ZrFeRhGa (F-43m)
functional: DFT-r2SCAN
remark: doubtful: the gap is so narrow that the bands may be crossed or inverted
theoretical smallest direct gap: 0.034 eV

Ba2BiCl (R-3m)
functional: DFT-r2SCAN
theoretical smallest direct gap: 1.179 eV

Sr3NbN3 (Cmcm)
functional: DFT (LDA)
theoretical smallest direct gap: 1.182 eV

ScAl4N5 (Immm), -3.6% biaxial strain in the (001) plane, other dimensions held
functional: DFT-HSE06
theoretical smallest direct gap: 2.932 eV
median energy of the optical transitions: 10.65 eV
measured: Sc0.20Al0.80N (wurtzite, P63mc): band gap 5.4 eV (film, optical absorption)

Mg2GeO4 (I-42d), -1.5% biaxial strain in the (001) plane
functional: DFT-r2SCAN
theoretical smallest direct gap: 4.007 eV
measured: Mg2GeO4 (spinel, Fd-3m): optical gap 5.1 eV (film, spectroscopic ellipsometry)

KGaBr6 (P1), -1% uniaxial strain along [001]
functional: r2SCANh
theoretical smallest direct gap: 3.233 eV

orthorhombic ZnSiN2 (Pna21), +3.6% shear strain between [100] and [010]
functional: DD-RSH-CAM
theoretical smallest direct gap: 5.788 eV
median energy of the optical transitions: 11.37 eV

Ca2LaNaSe4 (Cmmm)
functional: r2SCAN+D3(BJ)
theoretical smallest direct gap: 2.507 eV

Cs2RbTl3I6 (C2/m), -3.6% biaxial strain in the (001) plane
functional: PBE0
theoretical smallest direct gap: 4.616 eV

LuCuO2 (R-3m)
functional: TASK
theoretical smallest direct gap: 3.654 eV

SnPt4S10 (C2/m), at 3 GPa
functional: rev-vdW-DF2
remark: doubtful: the gap is so narrow that the bands may be crossed or inverted
theoretical smallest direct gap: 0.550 eV

Na2Ba2UO2S4 (P-1), +2.4% uniaxial strain along [001]
functional: DFT-PBEsol
theoretical smallest direct gap: 1.318 eV

C10H6Cl2N2S2 (P-1), at 4 GPa
functional: GW (G0W0 from r2SCAN)
theoretical smallest direct gap: 3.861 eV

BiNS2Cl6 (Immm)
functional: rev-vdW-DF2
remark: doubtful: the gap is so narrow that the bands may be crossed or inverted
theoretical smallest direct gap: 0.031 eV

CuN3 (I4_1/amd), at 8 GPa
functional: DFT-HSE06
theoretical smallest direct gap: 1.926 eV
measured: CuN3 (I41/a) at ambient pressure: band gap 4.17 eV

ZnGaAsS (R3m), -1.6% biaxial strain in the (0001) plane
functional: DFT-HSE06
theoretical smallest direct gap: 1.835 eV
energy relative to the unstrained cell: 5.761 meV/atom
mean in-plane stress, positive in tension: -2.740 GPa

NiPt3O8 (P-3m1), +2.25% biaxial strain in the (0001) plane, other dimensions held
functional: r2SCAN+rVV10
theoretical smallest direct gap: 0.871 eV

Cs3Rb2CuBiSb (R3m)
functional: GW (G0W0 from HSE06)
theoretical smallest direct gap: 1.935 eV

Pb2ZnO2Cl2 (C2/m)
functional: r2SCAN+rVV10
theoretical smallest direct gap: 3.032 eV

SbP3Se6 (P2_1/m)
functional: HSE06+D3(BJ)
theoretical smallest direct gap: 0.841 eV

C8H26Al2N4 (P-1), at 6 GPa
functional: DFT (LDA)
theoretical smallest direct gap: 3.729 eV

Y2MoO6 (Ccce)
functional: DFT-r2SCAN
theoretical smallest direct gap: 2.743 eV

ScZrTaO6 (P42nm)
functional: DFT-HSE06
theoretical smallest direct gap: 4.694 eV

Lu2AlNbO7 (Cm)
functional: vdW-DF-cx
theoretical smallest direct gap: 4.042 eV

CdCl3 (C2)
functional: M06-SX
theoretical smallest direct gap: 4.653 eV

C4H10F4SnS2 (P21/c)
functional: HSE06+D3
theoretical smallest direct gap: 5.624 eV

AgCdSbS4 (I-4), on the lattice of AgCdPS4
functional: DFT-HSE06
theoretical smallest direct gap: 2.447 eV
hole mass (harmonic mean over directions): 0.887 m_e

Mg2SnCdS4 (C2/m), on the lattice of Mg2SnCdSe4
functional: DFT (LDA)
theoretical smallest direct gap: 1.594 eV

TeP2O6F2 (P-3), +1% biaxial strain in the (0001) plane
functional: HSE06+D3
theoretical smallest direct gap: 5.050 eV
energy relative to the unstrained cell: 0.247 meV/atom
mean in-plane stress, positive in tension: 0.512 GPa

CaIn2Te4 (I422)
functional: WC
theoretical smallest direct gap: 0.875 eV

CaV2O6 (C2/m), -1.5% uniaxial strain along [010], other dimensions held
functional: DFT-PBEsol
theoretical smallest direct gap: 2.827 eV

Ba2Bi2O7 (C2/m), -1.2% biaxial strain in the (010) plane
functional: evGW0@r2SCAN
theoretical smallest direct gap: 3.471 eV